DFT results

Sr3HfZrO7 (space group No. 107), on the lattice of Sr3HfTiO7 by WC → hole mass (harmonic mean over directions) 1.299 m_e
ZrSi (space group No. 225) by PBE → density 5.045 g/cm³, mean distance to the nearest neighbour 2.698 Å, lattice constant a 5.396 Å, mean distance from the Si site to its 6 nearest neighbours 2.698 Å [expt.: ZrSi (orthorhombic): density = 5.66 g/cm³]
LiAg3O2 (space group No. 72), +2.25% biaxial strain in the (001) plane by PBEsol → lattice constant a 6.054 Å, lattice constant b 10.02 Å, lattice constant c 5.557 Å, density 7.143 g/cm³, mean distance to the nearest neighbour 2.075 Å, shortest distance from Ag to its first shell of neighbours 2.111 Å [expt.: LiAg3O2 (Ibam): a = 5.974, b = 9.945, c = 5.694 Å (diffraction, on the paper's own axes); unstrained LiAg3O2 (Ibam): density = 7.04 g/cm³]
NaNbO2 (space group No. 166) by PW91 → energy of formation -2.16 eV per atom
BaCuP (space group P63/mmc), at 1 GPa by MACE-MPA-0 (machine-learned potential) → volume 23.2 Å³ per atom
Mn8Co13Ga2C6 (space group Fm-3m) by PBE → volume 9.9 Å³ per atom
rock-salt ScSe (space group Fm-3m), +2.4% uniaxial strain along [111] by PBE → density of states within about 0.2 eV of the Fermi level 0.642 states/eV per atom, mean Fermi velocity 6.148 10⁵ m/s, energy relative to the unstrained cell 2.283 meV/atom, uniaxial stress, positive in tension 1.473 GPa
Na6CTe (space group No. 166) by PBEsol → energy of formation 0.24 eV per atom